Computed values

PET-OMat-S (machine-learned potential) run on Al12Ti2NbTa (Pmmm, No. 47) (remark: without LO-TO splitting) finished: highest zone-center phonon = 351 cm-1
GFN1-xTB (tight binding) run on AlGaIn4N6 (Cm, No. 8) (remark: without LO-TO splitting) finished: highest zone-center phonon = 467 cm-1
r²SCAN run on ZrSiO4 (zirconium orthosilicate) (F-43m, No. 216), -0.5% (110) biaxial strain (remark: without LO-TO splitting) finished: highest zone-center phonon = 1073 cm-1 [lab value: unstrained ZrSiO4 (zircon, tetragonal, I41/amd): highest zone-centre phonon = 1008 cm⁻¹ (Raman spectroscopy)]
PBE+D3(BJ) run on trigonal Te (P3221) (remark: without LO-TO splitting) finished: highest zone-center phonon = 127 cm-1 [lab value: highest zone-centre phonon = 144 cm⁻¹ (crystalline tellurium (helical chains), Raman spectroscopy)]